Q: What does r2SCAN give for the AgCu(001) surface (P4/nmm, No. 129) (7.2 Å film)?
A: The work function is 4.20 eV.

Q: What does PBEsol give for the gamma TiAl(110) surface (6.0 Å film)?
A: The work function is 4.12 eV.

Q: What does rSCAN give for the rock-salt InAs(001) surface (8.5 Å film)?
A: The work function is 4.85 eV.
Experimentally, InAs (phase not stated) has a work function of 4.5 eV (2e+17 carriers per cm³, 4 K, electron field emission).

Q: What does PBE give for the beta-Sn3N4(0001) surface (8.7 Å film)?
A: The work function is 5.71 eV.

Task: estimate the PBEsol result for the ZrPtSi2(010) surface (Pmc21, No. 26) (20.8 Å film).
Answer: work function 3.09 eV

Task: estimate the PBE result for a (111) film of TiPt3 (about 9 Å thick, with In for the outermost Pt).
Answer: work function 3.89 eV

Task: estimate the optB88-vdW result for the AuCu3-type LaPd3(111) surface (4.8 Å film).
Answer: work function 3.55 eV

Task: estimate the PBE result for the Nb2CTe(100) surface (Imm2, No. 44) (4.8 Å film).
Answer: work function 4.07 eV

Task: estimate the PBE+D3(BJ) result for a two-dimensional crystal of C.
Answer: work function 4.44 eV

Q: What does PBE+D3(BJ) give for the ordered Mg0.5Zn0.5O(100) surface (Cmmm, No. 65) (15.5 Å film)?
A: The work function is 5.93 eV.

Q: What does RPBE give for the FePdSi2(001) surface (P21, No. 4) (14.0 Å film) (remark: doubtful)?
A: The work function is 4.49 eV.

Q: What does PBEsol+D3(BJ) give for the dhcp Al(0001) surface (16.5 Å film)?
A: The work function is 4.14 eV.
As measured, Al (phase not stated) has a work function of 4.2 eV (average over surfaces).

Q: What does PBEsol give for As at the Te position in a sheet of Y2Te2Se (1 in 14) (remark: doubtful)?
A: The work function is 5.81 eV.

Q: What does r2SCAN give for the Fe2CoNi(001) surface (Cmcm, No. 63) (4.0 Å film)?
A: The work function is 4.83 eV.

Q: What does LDA give for the h-TiAl2(010) surface (18.1 Å film)?
A: The work function is 4.21 eV.

Task: estimate the rSCAN result for the rock-salt InP(110) surface (Fm-3m, No. 225) (7.7 Å film).
Answer: work function 4.95 eV
Experiment gives InP (F-43m) a work function of 4.65 eV ((110) face).